DFT results

Crystal & Space group & Case & Method & Result & measured \\
\hline
trigonal GeSSe & P3m1 & +2% uniaxial strain along [11-20], other dimensions held & r2SCAN+rVV10 & density of states within about 0.2 eV of the Fermi level 0.156 states/eV per atom & - \\
tetragonal Ba2LiScO4 & P4/mmm & - & PBEsol & hole mass (harmonic mean over directions) 0.928 m_e & - \\
tetragonal ordered Mg0.5Zn0.5O & P4/mmm & -3% uniaxial strain along [110] & revPBE & theoretical smallest direct gap 3.007 eV & Mg0.5Zn0.5O (alloy, P63mc): band gap = 4.5 eV (film) \\
orthorhombic ordered Sn0.5Si0.5O2 & Cmmm & +1.5% biaxial strain in the (010) plane, other dimensions held & HSE06 & theoretical band gap 3.25 eV & - \\